triclinic Ga₃P₄ [P1, triclinic]
functional: r2SCAN+rVV10
volume: 20 Å³/atom

rhombohedral FeBSe₃ [R3̄, rhombohedral]
functional: r2SCAN+rVV10
volume: 18 Å³/atom

Cr2Te3 [P-31c]
functional: r²SCAN
volume: 26 Å³/atom
observed: volume 24.27 Å³/atom (diffraction)

monoclinic Au₅La₃Si₂ [Cm, monoclinic]
functional: r²SCAN
volume: 23 Å³/atom

orthorhombic Ca₅GeP₂ [Pnma, orthorhombic]
functional: r²SCAN
volume: 27 Å³/atom

orthorhombic TiRhYO₅ [Pbam, orthorhombic]
functional: r2SCAN+rVV10
volume: 12 Å³/atom

orthorhombic Cl₂OF₆ [P2₁2₁2₁, orthorhombic]
functional: r2SCAN+rVV10
volume: 15 Å³/atom

cubic BaF2 [Fm-3m]
functional: r²SCAN
volume: 20 Å³/atom
observed: volume 19.86 Å³/atom (diffraction)

CuMgMnPtSe4 [P-3m1]
functional: r2SCAN+rVV10
volume: 19 Å³/atom

orthorhombic molybdenum(III) bromide [Fddd, orthorhombic]
functional: r2SCAN+U+rVV10
volume: 29 Å³/atom
observed: MoBr3 (Pmmn): volume 28.53 Å³/atom (diffraction)

BaMnFe3ScO8 [P3]
functional: r2SCAN+U
volume: 13 Å³/atom

rhombohedral BaPoO₃ [R3c, rhombohedral]
functional: r²SCAN
volume: 17 Å³/atom

tetragonal GaNaS₂ [I4̄2d, tetragonal]
functional: r²SCAN
volume: 23 Å³/atom

tetragonal ZrCuLaN₂ [P4/nmm, tetragonal]
functional: r²SCAN
volume: 15 Å³/atom

monoclinic SnGd₂O₄ [C2/c, monoclinic]
functional: r2SCAN+rVV10
volume: 16 Å³/atom

Ca2La2O5 [C2/m]
functional: r²SCAN
volume: 16 Å³/atom

orthorhombic GaScTe₂Se [Pnma, orthorhombic]
functional: r2SCAN+rVV10
volume: 30 Å³/atom

rhombohedral ordered GeSe₀.₈S₀.₂ [R3̄m, rhombohedral]
functional: r2SCAN+rVV10
volume: 23 Å³/atom

Sr3WTe5 [P-1]
functional: r2SCAN+rVV10
volume: 34 Å³/atom

monoclinic Cr₂SrLi₂Se₅ [P2/c, monoclinic]
functional: r²SCAN
volume: 21 Å³/atom

cubic HgCs₂Te [Fm3̄m, cubic]
functional: r2SCAN+rVV10
volume: 43 Å³/atom

rhombohedral Rh₇Mn₉Li₇O₃₂ [R3m, rhombohedral]
functional: r2SCAN+U
volume: 10 Å³/atom

Cd2Zn3O5 [Cmc21]
functional: r²SCAN
volume: 12 Å³/atom

tetragonal TaSiAs [P4/nmm, tetragonal]
functional: r²SCAN
volume: 16 Å³/atom
observed: volume 16.03 Å³/atom (diffraction)

CaIrO3F [Pnn2]
functional: r²SCAN
volume: 12 Å³/atom

MgTi2Au [P21]
functional: r²SCAN
volume: 18 Å³/atom

hexagonal Sc₃GdO₆ [P6₃/m, hexagonal]
functional: r²SCAN
volume: 13 Å³/atom

tetragonal InMg₃Sr [I4mm, tetragonal]
functional: r²SCAN
volume: 29 Å³/atom

Ba2Sr4Pb2NF [Cmmm]
functional: r2SCAN+rVV10
volume: 30 Å³/atom

Ba2HfReN5 [Imma]
functional: r²SCAN
volume: 17 Å³/atom

monoclinic Zr₂CuAgN₂S₂ [Pm, monoclinic]
functional: r²SCAN
volume: 17 Å³/atom

Cs2PtHg [Cmcm]
functional: r²SCAN
volume: 37 Å³/atom